Calculated properties

PBEsol+U gives Ba₂UCoO₆ [Fm3̄m] a total magnetic moment per atom of 0.30 Bohr magnetons per atom.

optB88-vdW predicts that LiBa2CuAs2 [P-6m2] (on the lattice of LiBa2CuP2) has a calculated energy gap of 0.24 eV.

rVV10 gives BiAlPAs [Pmm2] a D(E) averaged from about 0.2 eV below to about 0.2 eV above EF of 0.270 states/eV per atom.

LC-ωPBE gives Pb₅SnS₆ [C2/m] a calculated minimum direct energy gap of 4.535 eV.

HSE06+D3(BJ) gives C₁₃H₉NSe [P2₁2₁2₁] a calculated energy gap of 3.27 eV.

hybrid DFT (HSE06) predicts that ZrSc₂Pt₃Hg₃ [Amm2] has a ΔEf of -0.80 eV atom⁻¹.

hybrid DFT (HSE06) gives La2VNiO6 [R-3] (remark: not the ground state) a calculated energy gap of 2.76 eV.

DFT (r2SCAN) gives cobaltous oxide [P4₂/mmc] an atomic volume of 9.4 A^3/atom. Experimentally, CoO (Fm-3m) has a volume of 9.65 Å³/atom (diffraction).